Calculated properties

1. ZrPt2NiSi4 (space group Pm), -1.2% uniaxial strain along [001]: PBEsol a-axis lattice constant 5.656 Å, lattice constant b 3.599 Å, length of lattice vector c 5.969 Å, crystal density 8.918 g/cm^3, mean nearest-neighbour distance 2.419 Å, minimum first-shell coordination distance d_min of Zr 2.580 Å
2. BaSrSb4O12 (space group P2/m), -2.25% biaxial strain in the (001) plane: PBE a-axis lattice constant 5.253 Å, lattice constant b 9.101 Å, length of lattice vector c 5.796 Å, crystal density 5.417 g/cm^3, mean nearest-neighbour distance 2.075 Å, minimum first-shell coordination distance d_min of Ba 2.670 Å
3. Mg₂SnSiO₆ (space group R3), +1.2% [0001] uniaxial strain: PBE a-axis lattice constant 5.077 Å, length of lattice vector c 13.95 Å, crystal density 4.662 g/cm^3, mean nearest-neighbour distance 1.901 Å, minimum first-shell coordination distance d_min of Sn 2.042 Å, maximum distance from Sn to its first-shell neighbors 2.136 Å
4. SnGe (space group I-4m2): r2SCAN a-axis lattice constant 4.327 Å, length of lattice vector c 18.49 Å, crystal density 5.506 g/cm^3, mean nearest-neighbour distance 2.620 Å, minimum first-shell coordination distance d_min of Ge 2.545 Å, maximum distance from Ge to its first-shell neighbors 2.653 Å
5. Nb₃VC₂N₂ (space group Cm): PBEsol a-axis lattice constant 7.527 Å, lattice constant b 2.943 Å, length of lattice vector c 7.582 Å, crystal density 7.585 g/cm^3, mean nearest-neighbour distance 2.145 Å, lattice parameter β (conventional cell) 95.59 degrees
6. Ga3AlPAs3 (space group Cm), +0.8% biaxial strain in the (010) plane: r2SCAN a-axis lattice constant 13.27 Å, lattice constant b 3.957 Å, length of lattice vector c 6.929 Å, crystal density 4.560 g/cm^3, mean nearest-neighbour distance 2.419 Å, minimum first-shell coordination distance d_min of As 2.441 Å
7. Ag₂AlBC₂ (space group P-6m2), 2 GPa: PBEsol a-axis lattice constant 3.100 Å, length of lattice vector c 8.437 Å, crystal density 6.564 g/cm^3, mean nearest-neighbour distance 2.094 Å, average of the 18 shortest interatomic distances from the Ag site 2.878 Å
8. WMoAl₁₀ (space group P312), -0.75% [1-100] uniaxial strain: r2SCAN a-axis lattice constant 4.840 Å, length of lattice vector c 8.841 Å, crystal density 5.066 g/cm^3, mean nearest-neighbour distance 2.734 Å, minimum first-shell coordination distance d_min of Al 2.729 Å, maximum distance from Al to its first-shell neighbors 2.839 Å
9. HfZr₂NbO₈ (space group P-4m2): PBE a-axis lattice constant 3.600 Å, length of lattice vector c 10.43 Å, crystal density 7.149 g/cm^3, mean nearest-neighbour distance 2.065 Å, minimum first-shell coordination distance d_min of Zr 2.075 Å, maximum distance from Zr to its first-shell neighbors 2.076 Å
10. ZrWN2 (space group P-6), -2% biaxial strain in the (0001) plane: r2SCAN a-axis lattice constant 5.167 Å, length of lattice vector c 5.929 Å, crystal density 11.01 g/cm^3, mean nearest-neighbour distance 2.082 Å, minimum first-shell coordination distance d_min of Zr 2.103 Å, maximum distance from Zr to its first-shell neighbors 2.231 Å
11. Pb₂ScTaO₆ (space group P4/mmm), 8 GPa: PBE a-axis lattice constant 4.026 Å, length of lattice vector c 8.122 Å, crystal density 9.285 g/cm^3, mean nearest-neighbour distance 2.132 Å
12. ZrN (space group P6₃/mmc): r2SCAN a-axis lattice constant 3.187 Å, length of lattice vector c 5.488 Å, crystal density 7.240 g/cm^3, mean nearest-neighbour distance 2.295 Å, minimum first-shell coordination distance d_min of N 2.295 Å, maximum distance from N to its first-shell neighbors 2.295 Å; vs measured: ZrN (phase not stated): density = 7.09 g/cm³ (cubic)
13. pyrophanite (MnTiO₃), +2% [0001] uniaxial strain: PBEsol a-axis lattice constant 5.063 Å, length of lattice vector c 14.42 Å, crystal density 4.693 g/cm^3, mean nearest-neighbour distance 1.926 Å, minimum first-shell coordination distance d_min of Mn 2.074 Å, maximum distance from Mn to its first-shell neighbors 2.224 Å; vs measured: unstrained MnTiO3 (ilmenite, R-3): a = 5.136, c = 14.279 Å (ceramic, 300 K, hexagonal setting, powder XRD); unstrained MnTiO3 (pyrophanite, R-3): density = 4.54 g/cm³
14. TiSiO4 (space group Pnc2), -3% biaxial strain in the (001) plane: PBE a-axis lattice constant 4.614 Å, lattice constant b 4.271 Å, length of lattice vector c 5.370 Å, crystal density 4.391 g/cm^3, mean nearest-neighbour distance 1.761 Å, minimum first-shell coordination distance d_min of Si 1.705 Å
15. shandite Ni₃Sn₂S₂, 10 GPa: PBEsol a-axis lattice constant 5.226 Å, length of lattice vector c 12.80 Å, crystal density 7.857 g/cm^3, mean nearest-neighbour distance 2.285 Å, minimum first-shell coordination distance d_min of S 2.154 Å, maximum distance from S to its first-shell neighbors 2.154 Å; vs measured: Ni3Sn2S2 (R-3m) at ambient pressure: a = 5.459, c = 13.169 Å (diffraction); Ni3Sn2S2 (rhombohedral, R-3m) at ambient pressure: density = 6.97 g/cm³ (calculated from X-ray cell)
16. Co₂NiSi₆ (space group Immm), 8 GPa: PBEsol a-axis lattice constant 3.726 Å, lattice constant b 5.272 Å, length of lattice vector c 11.17 Å, crystal density 5.223 g/cm^3, mean nearest-neighbour distance 2.274 Å, minimum first-shell coordination distance d_min of Si 2.268 Å
17. MnNi (space group Amm2): PBEsol a-axis lattice constant 4.011 Å, lattice constant b 2.508 Å, length of lattice vector c 4.268 Å, crystal density 8.791 g/cm^3, mean nearest-neighbour distance 2.462 Å, minimum first-shell coordination distance d_min of Mn 2.462 Å
18. AuCu₃Sn₄ (space group P2/m), +1.5% (001) biaxial strain: PBEsol a-axis lattice constant 5.195 Å, lattice constant b 4.250 Å, length of lattice vector c 7.102 Å, crystal density 9.132 g/cm^3, mean nearest-neighbour distance 2.635 Å, minimum first-shell coordination distance d_min of Au 2.598 Å
19. In3AsSb2 (space group Cm), Cm order: PBE a-axis lattice constant 7.944 Å, lattice constant b 13.76 Å, length of lattice vector c 4.582 Å, crystal density 5.377 g/cm^3, mean nearest-neighbour distance 2.749 Å
20. LiRh (space group P-6m2), -1% (0001) biaxial strain: PBEsol a-axis lattice constant 2.609 Å, length of lattice vector c 4.367 Å, crystal density 7.084 g/cm^3, mean nearest-neighbour distance 2.609 Å, minimum first-shell coordination distance d_min of Rh 2.609 Å, maximum distance from Rh to its first-shell neighbors 2.653 Å; vs measured: unstrained LiRh (WC type, P-6m2): a = 2.649, c = 4.357 Å
21. GeSi7 (space group R3): PBE a-axis lattice constant 9.484 Å, length of lattice vector c 5.796 Å, crystal density 2.971 g/cm^3, mean nearest-neighbour distance 2.355 Å
22. AlIn₃AsSb₃ (space group R3m): PBEsol a-axis lattice constant 8.941 Å, length of lattice vector c 10.91 Å, crystal density 5.354 g/cm^3, mean nearest-neighbour distance 2.637 Å
23. Zn₂PCl (space group P3m1): r²SCAN+D3(BJ) a-axis lattice constant 3.934 Å, length of lattice vector c 6.544 Å, crystal density 3.734 g/cm^3, mean nearest-neighbour distance 2.322 Å
24. Y₄Ni₁₆B₃C (space group P-6m2): PBE a-axis lattice constant 4.979 Å, length of lattice vector c 13.79 Å
25. MgCdTe2 (space group P3m1), at 8 GPa: PBEsol a-axis lattice constant 4.354 Å, length of lattice vector c 7.104 Å, crystal density 5.581 g/cm^3, mean nearest-neighbour distance 2.655 Å, minimum first-shell coordination distance d_min of Te 2.640 Å, maximum distance from Te to its first-shell neighbors 2.690 Å
26. Cu₁₂Sn₃Sb (space group Pmm2), +0.75% (001) biaxial strain: r2SCAN a-axis lattice constant 5.494 Å, lattice constant b 8.583 Å, length of lattice vector c 4.823 Å, crystal density 9.058 g/cm^3, mean nearest-neighbour distance 2.617 Å, minimum first-shell coordination distance d_min of Cu 2.580 Å
27. VCr₂O₃F₃ (space group Pmn2₁): PBE+U a-axis lattice constant 9.282 Å, lattice constant b 4.690 Å, length of lattice vector c 4.690 Å
28. YPbPI₂ (space group P-6m2): rVV10 a-axis lattice constant 4.537 Å, length of lattice vector c 11.89 Å, crystal density 4.549 g/cm^3, mean nearest-neighbour distance 3.055 Å
29. PbCr2Nb2O9 (space group Cmc21): PBE+U a-axis lattice constant 24.26 Å, lattice constant b 5.627 Å, length of lattice vector c 5.568 Å
30. CoCu (space group P-6m2), -1.6% (11-20) biaxial strain: PBEsol a-axis lattice constant 2.440 Å, length of lattice vector c 4.103 Å, crystal density 9.466 g/cm^3, mean nearest-neighbour distance 2.440 Å, minimum first-shell coordination distance d_min of Cu 2.440 Å, maximum distance from Cu to its first-shell neighbors 2.506 Å
31. MgZn₃S₂Se₂ (space group P3m1), -2.25% [0001] uniaxial strain: PBE a-axis lattice constant 4.012 Å, length of lattice vector c 12.82 Å, crystal density 4.110 g/cm^3, mean nearest-neighbour distance 2.414 Å, minimum first-shell coordination distance d_min of Se 2.450 Å, maximum distance from Se to its first-shell neighbors 2.507 Å
32. Ga₂Al₃BN₆ (space group Cm): PBEsol a-axis lattice constant 11.27 Å, lattice constant b 3.050 Å, length of lattice vector c 7.171 Å, crystal density 4.389 g/cm^3, mean nearest-neighbour distance 1.787 Å, lattice parameter β (conventional cell) 104.6 degrees